| crystal | space group | system | measured | functional | result |
|---|---|---|---|---|---|
| trigonal ordered MgS0.125Se0.875 | P3m1 | under biaxial strain of -1.5% in the (0001) plane | - | HSE | lattice constant a 4.133 Å; lattice constant c 27.41 Å; density 3.192 g/cm³; mean distance to the nearest neighbour 2.530 Å; shortest distance from Mg to its first shell of neighbours 2.443 Å; longest distance from Mg to its first shell of neighbours 2.574 Å |
| trigonal HfSnTe4 | P-3m1 | P = 4 GPa | - | r2SCAN+D3(BJ) | lattice constant a 3.954 Å; lattice constant c 25.22 Å; density 7.855 g/cm³; mean distance to the nearest neighbour 2.874 Å; shortest distance from Sn to its first shell of neighbours 2.889 Å; longest distance from Sn to its first shell of neighbours 2.901 Å |
| monoclinic Ag8In3 | C2/m | - | - | r²SCAN | lattice constant a 9.397 Å; lattice constant b 4.122 Å; lattice constant c 10.91 Å; density 9.850 g/cm³; mean distance to the nearest neighbour 2.930 Å; β of the conventional cell 105.7 ° |
| rhombohedral Sn4SO7 | R3 | - | - | HSE | lattice constant a 7.561 Å; lattice constant c 8.712 Å; density 7.148 g/cm³; mean distance to the nearest neighbour 2.108 Å; shortest distance from S to its first shell of neighbours 2.380 Å; longest distance from S to its first shell of neighbours 2.380 Å |
| CdZn3O4 | P-4m2 | -0.75% biaxial strain in the (001) plane | - | HSE | lattice constant a 3.290 Å; lattice constant c 9.592 Å; density 5.958 g/cm³; mean distance to the nearest neighbour 2.014 Å; shortest distance from O to its first shell of neighbours 1.989 Å; longest distance from O to its first shell of neighbours 2.186 Å |
| tetragonal Ti3HfCN3 | P4/mmm | - | - | r²SCAN | lattice constant a 4.333 Å; lattice constant c 4.379 Å; density 7.596 g/cm³; mean distance to the nearest neighbour 2.167 Å; shortest distance from Hf to its first shell of neighbours 2.167 Å; longest distance from Hf to its first shell of neighbours 2.189 Å |
| LaTeSe2O | P4/nmm | - | - | r²SCAN | lattice constant a 4.151 Å; lattice constant c 13.88 Å; density 6.116 g/cm³; mean distance to the nearest neighbour 2.570 Å |
| β-Zn2V2O7 | C2/m | - | - | HSE | lattice constant a 6.938 Å; lattice constant b 8.411 Å; lattice constant c 5.001 Å; density 4.130 g/cm³; mean distance to the nearest neighbour 1.749 Å; β of the conventional cell 108.3 ° |
| tetragonal Nb4ZrC4 | I4/m | - | - | r²SCAN | lattice constant a 7.191 Å; lattice constant c 4.466 Å; density 7.347 g/cm³; mean distance to the nearest neighbour 2.130 Å |
| C10H18 | P21/c | - | a = 5.264 Å (100 K, synchrotron powder X-ray diffraction, on the paper's own axes) | HSE06+D3 | lattice constant a 5.201 Å; lattice constant b 10.31 Å; lattice constant c 9.218 Å; density 1.108 g/cm³; mean distance to the nearest neighbour 1.096 Å; β of the conventional cell 123.0 ° |
| trigonal UCu2As2 | P-3m1 | - | - | GGA-PBEsol | lattice constant a 4.002 Å; lattice constant c 6.471 Å; density 9.530 g/cm³; mean distance to the nearest neighbour 2.496 Å |
| orthorhombic Ni2Pd4Ge3 | Amm2 | under biaxial strain of -1% in the (001) plane | - | r²SCAN | lattice constant a 3.139 Å; lattice constant b 11.74 Å; lattice constant c 6.841 Å; density 10.03 g/cm³; mean distance to the nearest neighbour 2.470 Å; shortest distance from Ni to its first shell of neighbours 2.570 Å |